DFT results

At the PET-OMat-S+D3(BJ) (machine-learned potential) level, RbLiSe in No. 129 (uniaxially strained by +2.4% along [100]) shows a volume per atom of 26 Å3/atom. According to DFT (PBEsol), V3WCN2 in No. 44 has a density of states within about 0.2 eV of the Fermi energy of 0.584 states/eV per atom. At the BLYP level, B2 CoGa in Pm-3m (+3.6% uniaxial strain along [001], other dimensions held) shows a density of states within about 0.2 eV of the Fermi energy of 0.714 states/eV per atom, an avg. Fermi velocity v_F of 2.628 10⁵ m/s, an E(ε) − E(0) of 5.388 meV/atom and a uniaxial tensile stress (negative in compression) of 4.894 GPa. At the r2SCAN+rVV10 level, Sb2Ga2S3Te3 in No. 160 shows a density of states within about 0.2 eV of the Fermi energy of 0.063 states/eV per atom. According to TM, Co4Ag3Al in No. 8 has a density of states within about 0.2 eV of the Fermi energy of 0.755 states/eV per atom, a near-E_F spin polarization of -57.29 % and a highest spin magnetic moment among all atomic sites of 1.759 Bohr magnetons. According to SevenNet-0 (machine-learned potential), AlPO4 in No. 4 has a ΔE_f of -2.7 eV atom⁻¹. As measured, AlPO4 (phase not stated) has a formation enthalpy of -1733.8 kJ/mol (single crystal, 298 K). At the PET-OMat-S (machine-learned potential) level, RuPt3Ni4Ge4 in P3m1 (remark: doubtful: it relaxed to a cell whose proportions differ from the given one's by over 8%) shows an elastic constant C44 of 30.04 GPa, a ν_VRH of 0.405, a longitudinal sound velocity v_l (polycrystalline) of 3.807 km/s, a transverse acoustic velocity v_T in polycrystalline form of 1.519 km/s and a θ_D^el of 210.3 K. At the HSE06+D3 level, C2N4O4Te3 in C2/c (+1.2% uniaxial strain along [010]) shows a lattice parameter a of 14.31 Å, a b lattice parameter of 9.251 Å, a lattice parameter c of 9.166 Å, a volumetric mass density of 3.538 g/cm3, a nearest-neighbor distance averaged over all atoms of 1.506 Å and a minimum distance from O to its nearest neighbors of 1.225 Å. According to HSE06 hybrid DFT, In3Ga2BN6 in No. 156 has a theoretical direct band gap of 0.862 eV. At the r2SCAN meta-GGA level, NbW in No. 38 (uniaxially strained by +1.6% along [001]) shows a volume per atom of 17 Å3/atom. At the DFT (PBEsol) level, TiVO4 in No. 31 shows a longitudinal sound velocity v_l (polycrystalline) of 6.337 km/s, a transverse acoustic velocity v_T in polycrystalline form of 3.728 km/s and a θ_D^el of 555.4 K. According to r2SCAN+SOC, Zr3Ga2 in No. 127 has a volume per atom of 20 Å3/atom. In the lab, Zr3Ga2 (P4/mbm) shows a volume of 19.94 Å³/atom (diffraction). At the rev-vdW-DF2 level, Sn3Cl2Br4 in P-3m1 shows a median optical transition energy of 4.852 eV and a hole effective mass m_h* harmonically averaged over directions of 1.478 m0. According to LDA (VWN), RuO2 in P42/mnm has a density of states within about 0.2 eV of the Fermi energy of 0.597 states/eV per atom. At the DFT-LDA level, Cu4Ge2Se3S3 in No. 25 (Pmm2-ordered, unlike-pair fraction 50%) (remark: doubtful: it includes the strain energy of another functional's geometry) shows a ΔE_f of -0.3 eV atom⁻¹. At the MGGAC level, ordered NaBr0.5I0.5 in No. 166 shows a theoretical energy band gap of 5.0 eV. According to HSE06 hybrid DFT, IrAlCl6 in C2/m has a theoretical direct band gap of 3.709 eV. According to DFT (PBEsol), Sn2Ge2SeTe3 in Cmmm has a theoretical energy band gap of 0.0 eV. At the DFT (PBEsol) level, MgCdBe2S4 in No. 156 shows an incompressibility of 71 GPa. At the r2SCAN meta-GGA level, AgZn5 in No. 65 (biaxial ε_∥ = -1.2%, (001) plane) shows a lattice parameter a of 3.823 Å, a b lattice parameter of 11.69 Å, a lattice parameter c of 3.885 Å, a volumetric mass density of 8.319 g/cm3, a nearest-neighbor distance averaged over all atoms of 2.686 Å and a minimum distance from Zn to its nearest neighbors of 2.658 Å. According to DFT (PBEsol), Cs3MoO3H3 in No. 146 (uniaxially strained by +2% along [1-100]) has a volume per atom of 20 Å3/atom. At the rVV10 level, crystalline borazine (BNH2) (under an applied pressure of 1.5 GPa) shows a volume per atom of 8 Å3/atom. Experimentally, BNH2 (P43212) at ambient pressure has a volume of 10.14 Å³/atom (diffraction). At the DFT (PBEsol) level, La4CoRh5Sn4 in Pm shows a volumetric mass density of 8.939 g/cm3, a nearest-neighbor distance averaged over all atoms of 2.836 Å, a lattice parameter a of 8.114 Å, a b lattice parameter of 4.687 Å, a lattice parameter c of 8.288 Å and a β (conventional cell) of 109.0 °. According to DFT (PBEsol), Mg2Hg2ZnTe5 in No. 160 has a ΔE_f of -0.3 eV atom⁻¹.